HSE06+D3(BJ) run on WMo3Se6Te2 (space group Pmm2) finished: calculated widest DOS gap near the Fermi level EF = 1.102 eV, calculated E_gap (HOMO-LUMO) = 1.102 eV
GW (G0W0@PBE) run on Rb2K2HgP2 (space group R-3m) finished: calculated widest DOS gap near the Fermi level EF = 1.522 eV, calculated E_gap (HOMO-LUMO) = 1.522 eV
HSE06 run on InVO4-V, P_In, 1 of 4 replaced (remark: doubtful) finished: calculated widest DOS gap near the Fermi level EF = 1.829 eV
HSE06 run on fergusonite LuNbO4 (space group C2/c), La substituting for Lu, 1 in 4 finished: calculated widest DOS gap near the Fermi level EF = 5.271 eV, calculated E_gap (HOMO-LUMO) = 5.271 eV
optB88-vdW+U+SOC run on 4H-SnS2 (space group P63mc) finished: calculated widest DOS gap near the Fermi level EF = 1.230 eV, calculated E_gap (HOMO-LUMO) = 1.230 eV [expt.: band gap 2.22 eV (4-layer polytype, optical absorption)]
GW (G0W0@r²SCAN) run on rhombohedral Mg2Zn5S7 (space group #160) finished: calculated widest DOS gap near the Fermi level EF = 3.831 eV, calculated E_gap (HOMO-LUMO) = 3.831 eV
optB86b-vdW run on orthorhombic MgSe (space group #59), S_Se (site 2 of 2), with 2.78% sulfur finished: calculated widest DOS gap near the Fermi level EF = 2.558 eV, calculated E_gap (HOMO-LUMO) = 2.558 eV [expt.: undoped MgSe (zinc blende, F-43m): band gap 4.05 eV (300 K)]
RS-DDH run on O1-NiO2 (space group #164) finished: calculated widest DOS gap near the Fermi level EF = 2.209 eV, calculated E_gap (HOMO-LUMO) = 2.209 eV
DD-r²SCANH run on LN-type ZnTiO3, Pb_Ti, 1 of 8 replaced finished: calculated widest DOS gap near the Fermi level EF = 4.295 eV, calculated E_gap (HOMO-LUMO) = 4.295 eV [expt.: undoped ZnTiO3 (R-3): band gap 3.1 eV]
DD-RSH-CAM run on tetragonal Cs2CuAuCl2Br4 (space group #139), Va_Br^0, 30-atom host supercell (remark: doubtful) finished: calculated widest DOS gap near the Fermi level EF = 1.078 eV
GW (G0W0@r²SCAN) run on Al7P4As3 (space group P1) finished: calculated widest DOS gap near the Fermi level EF = 2.268 eV, calculated E_gap (HOMO-LUMO) = 2.268 eV
HSE06 run on CrSbSe (space group P213), neutral Sb vacancy, 24-atom cell finished: calculated widest DOS gap near the Fermi level EF = 0.521 eV, calculated E_gap (HOMO-LUMO) = 0.521 eV, net μ_spin per cell = 25 μ_B, maximum atom-resolved spin moment = 3.548 μ_B